DFT results

hexagonal Lu5B3O12 (P63/m) | PBE0 | calculated minimum direct band gap 4.80 eV | mass density 8.23 g/cm^3 | energy above the lowest-energy combination of other phases 124 meV/atom
rhombohedral Cs2LiAl3F12 (R-3m) | r²SCAN | mass density 3.94 g/cm^3 | energy above the lowest-energy combination of other phases -26 meV/atom | cohesive energy 5.03 eV per atom
NaYO2 (C2/c) | GGA-PBE | formation energy -2.8 eV per atom
rhombohedral Nb2AsTe2 (R-3m) | r2SCAN+rVV10 | formation energy -0.5 eV per atom
Na3Hg2 (P42/mnm) | r²SCAN | formation energy -0.2 eV per atom; vs experiment: formation enthalpy = -86.4 kJ/mol (at 291 K)
monoclinic SrCu2ThS4 (Pc) | r²SCAN | mean atomic volume 20 Å³ per atom
N2S3O5 (Cm) | r2SCAN+D4 | mass density 2.07 g/cm^3 | energy above the lowest-energy combination of other phases 242 meV/atom
cubic Cs2LiAlF6 (Fm-3m) | HSE | magnetic moment 0.0 μ_B/atom